Simulation summary

hybrid DFT (HSE06) run on tetragonal K₂SrTh₄Mg₆P₆N₄S in I4/mmm finished: calculated band gap = 1.25 eV
hybrid DFT (HSE06) run on HgTe7 in P3121 finished: calculated band gap = 1.18 eV
DFT (r2SCAN) run on hexagonal intermetallic Pt₃Cu₅ in P6₃/mmc finished: calculated band gap = 0.00 eV
G0W0 with spin-orbit coupling run on Cs2Na2SnSi11As10P2 in Pm finished: calculated band gap = 2.31 eV
hybrid DFT (HSE06) run on monoclinic LiGdAg₈Cd₂Ge₄Te₈Se₈ in C2 finished: calculated band gap = 1.01 eV
hybrid DFT (HSE06) run on triclinic TaSbO₄ in P-1 finished: calculated band gap = 3.79 eV; vs observed: TaSbO4 (Pna21): band gap 3.7 eV (powder, diffuse reflectance)
DFT (r2SCAN) run on CoSb3 in Pnnm finished: calculated band gap = 0.00 eV; vs observed: CoSb3 (skutterudite, Im-3): band gap 0.23 eV
hybrid DFT (HSE06) run on trigonal scandium indium oxide Sc₄In₂O₉ in P-3c1 finished: calculated band gap = 5.43 eV
hybrid DFT (HSE06) run on BaGa2Te2Se2 in Cccm finished: calculated band gap = 1.84 eV
hybrid DFT (HSE06) run on rhombohedral ThZnAsN in R-3m finished: calculated band gap = 1.35 eV
hybrid DFT (HSE06) run on trigonal zinc beryllium telluride ZnBe₃Te₄ in P3m1 finished: calculated band gap = 2.61 eV
DD-RSH-CAM with spin-orbit coupling run on Cs2SrTaO3F3 in R3m finished: calculated band gap = 8.85 eV